Formula  Symmetry  Functional  Result  observed
orthorhombic F5 O1 Rb1 W2  F222  r2SCAN+rVV10  net moment 0.00 μB/atom  -
tetragonal Rb2BaI4 (rubidium barium iodide)  I-42d  HSE06  calculated least direct gap 4.86 eV  -
monoclinic Cs4PdPb4Te (cesium palladium lead telluride)  C2/m  r2SCAN+rVV10  volume 42.0 Å³/atom  -
hexagonal GdFe3B2 (gadolinium iron boride)  P6/mmm  r²SCAN  energy of formation -0.20 eV/atom  -
Cs2CrI3Br  Pmn21  r2SCAN+U  density 3.61 g/cm³; energy above competing phases 32 meV/atom  -
TbCd3  P63/mmc  r²SCAN  volume 23.2 Å³/atom  volume 23.12 Å³/atom (diffraction)
monoclinic AgZnVO4 (silver zinc vanadium oxide)  Pc  r²SCAN  volume 15.1 Å³/atom  -
tetragonal perovskite potassium chromium trifluoride  -  r2SCAN+U  largest atomic moment 3.10 μB; magnetisation 0.00 T; lead of parallel spins over the best other order -2.8 meV per magnetic atom  KCrF3 (monoclinic perovskite (I112/m), C2/m): ordered moment 3.34 μB (for Cr, 10 K, neutron powder diffraction)
orthorhombic Ta-Co-Ni compound TaCoNi  Imma  r²SCAN  energy of formation -0.16 eV/atom  -
MnCo3Ge2  P-3m1  r²SCAN  largest atomic moment 3.29 μB; magnetisation 1.01 T; size of the spin polarisation at Fermi level 57 %; lead of parallel spins over the best other order 58 meV per magnetic atom  -
Be6AsP3  P42/nmc  r2SCAN+rVV10  calculated least direct gap 0.86 eV  -
orthorhombic iodine heptafluoride  Aea2  r2SCAN+rVV10  energy of formation -1.47 eV/atom  -